DFT results

## simple cubic tin
GGA-PBE results
volume: 29 Å³/atom
experiment: Sn (I41/amd): volume = 27.05 Å³/atom (diffraction)